Calculated properties

Calculations on a two-dimensional (2D) nanosheet of BN in P-6m2 (layer number N = 1) with PBE (remark: doubtful: it includes the strain energy of another functional's geometry) yield a formation energy of -1.28 eV per atom.
With WC, we obtain for a neutral N vacancy (next to 6 W) in TaW2N3 in P-6m2 (24-atom cell) a density of states within about 0.4 eV of the Fermi level of 0.294 states/eV per atom.
With PBE0@PBE, we obtain for a two-dimensional (2D) nanosheet of orthorhombic GeS (2L) an electron affinity of 2.84 eV. Experiment gives GeS (Pnma) an electron affinity of 4.11 eV (photoemission ionisation energy minus band gap).
With r²SCAN, we obtain for a two-dimensional (2D) nanosheet of orthorhombic SnSe in Pnma (4L) a calculated band gap of 0.95 eV. In experiments on SnSe (alpha phase monolayer, staggered black-phosphorus type, Pnma), the band gap is 2.12 eV (monolayer, film, 4.2 K, scanning tunneling spectroscopy).
With r2SCAN+rVV10, we obtain for the (110) surface of MoSi2-type Hf2Cu in I4/mmm (4.4 Å film) (remark: doubtful: it includes the strain energy of another functional's geometry) a surface energy of 2.25 J/m².
Calculations on the (110) surface of ZrMnAuIn in P4mm (4.9 Å film) with PBE yield a surface energy of 0.91 J/m².
With r²SCAN, we obtain for a sheet of GeSb2Te4 in R3m (2 layers) (remark: doubtful) an electron affinity of 4.11 eV.
With PET-OMat-S (machine-learned potential), we obtain for substitutional Si on the Ga site (site 2 of 2) in GaAl2As3 in P3m1 (site fraction 1/8) a substitution energy of 1.01 eV.
Calculations on PtNiZn2 in Pmmm with PET-OMat-S (machine-learned potential) yield a lowest optical phonon at the zone centre (negative if imaginary) of 111.0 cm⁻¹.
Calculations on GaAs(110) surface (thickness t = 12.1 Å) with HSEsol yield an ionization potential of 5.38 eV. Measurements on it find an ionisation energy of 5.5 eV (zinc blende, single crystal, (110) face, cleaved in UHV).
With PBEsol, we obtain for NiPdGe2(100) surface in Pmn21 (thickness t = 7.0 Å) a calculated band gap of 0.00 eV.
Calculations on SrCu2As2(100) surface in I4/mmm (thickness t = 8.3 Å) with r²SCAN yield a density of states within about 0.2 eV of the Fermi level of 0.259 states/eV per atom.
Calculations on SnZnSe2 in R3m with LDA yield a hole mass (harmonic mean over directions) of 0.333 m_e.
Calculations on the (001) surface of SrSi2 in P4132 (6.5 Å film) with HSE06 yield a calculated band gap of 0.00 eV. When bulk SrSi2 (SrSi2 type, P4332) is measured, the band gap is 0.04 eV (thermal gap from carrier density at 180-300 K, Hall carrier density).
With HSE06@PBE, we obtain for a two-dimensional (2D) nanosheet of MgPb3I8 in P2/m (2L) an ionization potential of 6.51 eV.
With r²SCAN, we obtain for InN(10-10) surface (thickness t = 12.3 Å) an ionization potential of 5.22 eV.
Calculations on ilmenite-type LiTaO3 in R-3 with HSE06@PBE yield a calculated band gap of 6.23 eV. Experiment gives LiTaO3 (R3c) a band gap of 4.6 eV.
With PBEsol, we obtain for InAlP2 in P3m1 a mean electronic relative permittivity of 9.380 and a long-wavelength refractive index (mean over directions) of 3.063. Measurements on InAlP2 (alloy, F-43m) find a refractive index of 2.9251 (film, at 1735.21 nm, spectroscopic ellipsometry at 1.735 µm).
With PET-MAD-S 1.6 (machine-learned potential), we obtain for substitutional Zn on the Al site (site 2 of 3) in ReAl6 in Cmcm (site fraction 1/24) a substitution energy of 0.21 eV.
Calculations on Pb2SSe in Pmn21 with r²SCAN (remark: doubtful: it includes the strain energy of another functional's geometry) yield a formation energy of -0.66 eV per atom.
With r²SCAN, we obtain for AuPb2 in I4/mcm a density of 12.89 g/cm³, a mean distance to the nearest neighbour of 3.046 Å, a lattice constant a of 7.403 Å, a lattice constant c of 5.747 Å and a mean distance from Au to its 10 nearest neighbours of 3.081 Å. Experimentally, AuPb2 (I4/mcm) has a = 7.31, c = 5.64 Å (CuAl2 type (C16)).
Calculations on ZnSeO4(001) surface in P2/c (thickness t = 4.8 Å) with WC (remark: doubtful: it includes the strain energy of another functional's geometry) yield a surface energy of 0.03 J/m².
Calculations on Al2PAs(11-20) surface in R3m (thickness t = 3.9 Å) with PBE+D3(BJ) (remark: doubtful: it includes the strain energy of another functional's geometry) yield a surface energy of 0.87 J/m².
Calculations on RhO2 in P42/mnm with RPBE yield a density of states within about 0.4 eV of the Fermi level of 0.622 states/eV per atom.